Computed values

MACE-MPA-0 (machine-learned potential) gives hexagonal YTe in #187 ((0001) biaxial strain, ε = +1.5%) an energy relative to the unstrained cell of 4.580 meV/atom and a mean in-plane stress, positive in tension of 1.624 GPa.

MACE-MPA-0 (machine-learned potential) predicts that KLaHfO4 in P4/nmm has a lowest optical phonon at the zone centre (negative if imaginary) of 37.68 cm⁻¹.

As measured, LiTaO3 (R3c) has a smallest direct gap of 4.9 eV (298 K). HSE06@PBE predicts that ferroelectric LiTaO₃ in #161 has a calculated smallest direct gap of 5.676 eV.

PBE gives monoclinic LuScTa₂O₈ in #8 (uniaxial strain ε = -2% along [100]) an electron effective mass of 0.97 electron masses.

PBEsol predicts that monoclinic In₂Ga₂AlP₅ in #8 ((010) biaxial strain, ε = +1%) has a volume of 22.4 Å³ per atom.

HSE06 predicts that YScInN3 in P3m1 (-1% uniaxial strain along [0001]) has a calculated band gap of 2.23 eV.

GLLB-SC predicts that monoclinic Cs₂HgCl₄ in #4 ((010) biaxial strain, ε = +0.8%) (remark: doubtful) has a hole mass (harmonic mean over directions) of 1.669 m_e.

rev-vdW-DF2 gives rhombohedral In₃Ga₂P₂As₃ in #160 (at 2 GPa) a volume of 25.2 Å³ per atom.

LDA predicts that trigonal ordered Ge₀.₂₅Si₀.₇₅ in #156 ((101̄0) biaxial strain, ε = -2%) has a volume of 19.5 Å³ per atom.

As measured, unstrained InSb (F-43m) has a bulk modulus of 46.2 GPa. BLYP gives hexagonal InSb in #186 (lattice parameters set to GaSb values) a bulk modulus of 68 GPa.

PBE gives orthorhombic CaMgB₈ in #31 ((001) biaxial strain, ε = -0.5%) a volume of 9.4 Å³ per atom.

PBE+D3(BJ) predicts that trigonal Sb₂SSe₂ in #156 (at 3 GPa) (remark: doubtful: the result may have an error that comes from the set-up or the analysis) has a mean distance from the Sb site to its first shell of neighbours of 2.784 Å.

PBE predicts that trigonal Ba₂OS in #156 has a volume of 35.0 Å³ per atom.

MEAM (force field) gives FePd in P3m1 a bulk modulus of 173 GPa.

PBEsol gives a freestanding sheet of GeBi₂Te₄ (+6% equibiaxial in-plane strain) a calculated band gap of 0.00 eV.

r²SCAN predicts that thortveitite-type Cd₂V₂O₇ ((001) biaxial strain, ε = -1.2%) has a longest distance from O to its first shell of neighbours of 1.759 Å and a strain normal to the (001) plane of 1.477 %.

PET-MAD-S 1.6 (machine-learned potential) predicts that trigonal Al₂NP in #156 ((101̄0) biaxial strain, ε = +2.4%) (remark: without LO-TO splitting) has a highest zone-center phonon of 634 cm⁻¹.

r²SCAN predicts that YCl3 in P63/m (-0.8% uniaxial strain along [0001]) has an energy relative to the unstrained cell of -0.012 meV/atom and a uniaxial stress, positive in tension of -0.207 GPa.

GFN1-xTB (tight binding) predicts that hexagonal ordered WS₁.₅Se₀.₅ in #187 (P6̄m2-ordered, unlike-pair fraction 15%) (remark: doubtful: it relaxed to a cell whose proportions differ from the given one's by over 8%) has an energy relative to the P-3m1 order with 20% unlike pairs of -7.949 meV/atom.

r²SCAN predicts that monoclinic Na₄CoO₃ in #9 has a calculated gap between filled and empty bands at the mesh's k-points, which can be wider than the band gap (0 if under 0.1 eV) of 1.21 eV.

PBEsol predicts that rhombohedral Mg₂TiSiO₆ in #146 (uniaxial strain ε = -3.6% along [0001]) has a mean transverse strain of 0.660 %.

PBEsol gives rhombohedral ZnSnO₃ in #155 an electron effective mass of 0.18 electron masses.

LDA gives rhombohedral NaLiTa₂O₆ in #146 (remark: doubtful: it includes the strain energy of another functional's geometry) a formation energy of -2.96 eV per atom.

Measurements on unstrained ZnSiO3 (C2/c) find a volume of 11.05 Å³/atom (diffraction). rigid-ion Morse (force field) gives ZnSiO3 in Imm2 (-1.2% biaxial strain in the (100) plane) a volume of 9.0 Å³ per atom.

GW (G₀W₀@PBE) gives monoclinic GaIn₂BN₄ in #6 a calculated smallest direct gap of 1.002 eV.

Experimentally, FeGaO3 (orthorhombic Pc2_1n, Pna21) at ambient pressure has a saturation moment per atom of 0.09 μB (ceramic, 5 K, vibrating sample magnetometry). PBEsol predicts that rhombohedral FeGaO₃ in #155 (at 4 GPa) has a magnetic moment of 0.00 μB per atom.

PBEsol gives monoclinic NaVO₂ in #12 a volume of 10.0 Å³ per atom.

PBE+U predicts that trigonal Rb₂Mn₂Ge₂O₇ in #162 has a magnetic moment of 0.00 μB per atom.

SevenNet-l3i5+D3(BJ) (machine-learned potential) gives monoclinic ordered Sc₀.₇₅In₀.₂₅N in #11 (uniaxial strain ε = +0.75% along [100]) a volume of 11.7 Å³ per atom.

PET-OMAD-S (machine-learned potential) predicts that hexagonal HfWN₂ in #187 has a lowest optical phonon at the zone centre (negative if imaginary) of 109.5 cm⁻¹.

PET-MAD-S 1.6 (machine-learned potential) gives tetragonal TaMoC₂ in #123 a volume of 10.7 Å³ per atom.

rev-vdW-DF2 predicts that monoclinic AlB₄N₅ in #8 (at 12 GPa) has a volume of 7.9 Å³ per atom.